Simulation summary

When CuCoSCl [I212121] is calculated with r2SCAN meta-GGA, the energy of formation is -0.53 eV per atom. We ran r2SCAN+U+rVV10 on iron(II) titanate (FeTiO3) [No. 9] and found that its volume is 10.4 Å³ per atom. In experiments on FeTiO3 (R-3), the volume is 10.53 Å³/atom (diffraction). We ran r2SCAN meta-GGA on LiMn2F6 [C2/c] and found that its volume is 11.2 Å³ per atom. We ran GGA-PBE on CrPRh [No. 189] and found that its energy of formation is -0.54 eV per atom. When Cs2Pt3S4 [No. 69] is calculated with r2SCAN meta-GGA, the density is 6.59 g/cm³, the energy above competing phases is -29 meV/atom and the cohesive energy is 4.25 eV/atom. When FeSi2 [Fm-3m] is calculated with r2SCAN meta-GGA, the largest atomic moment is 0.93 μB, the magnetisation is 0.00 T, the size of the spin polarisation at Fermi level is 0.0 % and the lead of parallel spins over the best other order is -14 meV per magnetic atom. When F6FeFr [No. 148] is calculated with r2SCAN+U, the energy of formation is -2.25 eV per atom. We ran r2SCAN meta-GGA on YCuGa [P63/mmc] and found that its shear modulus is 51 GPa and its Young's modulus is 129 GPa. We ran r2SCAN meta-GGA on calcium sulfate (CaSO4) [No. 102] and found that its net moment is 0.00 μB per atom. When LaYCu2Ge2H2 [P-3m1] is calculated with r2SCAN meta-GGA, the net moment is 0.00 μB per atom. When dibarium ferrite (Ba2Fe2O5) [No. 139] is calculated with r2SCAN+rVV10, the energy of formation is -2.32 eV per atom. When lutetia (Lu2O3) [No. 167] is calculated with GGA-PBE, the net moment is 0.00 μB per atom. We ran r2SCAN+U on CdCoO6Tc2 [No. 26] and found that its largest atomic moment is 2.62 μB, its magnetisation is 0.00 T and its lead of parallel spins over the best other order is -138 meV per magnetic atom. When Br4S2Se2Ti3 [No. 10] is calculated with r2SCAN meta-GGA, the density is 4.00 g/cm³, the energy above competing phases is 31 meV/atom and the cohesive energy is 4.12 eV/atom. We ran r2SCAN meta-GGA on BiKO2 [No. 15] and found that its density is 6.09 g/cm³, its energy above competing phases is -42 meV/atom and its cohesive energy is 3.70 eV/atom. We ran vdW-DF-cx on ThNI [P4/nmm] and found that its energy of formation is -1.86 eV per atom.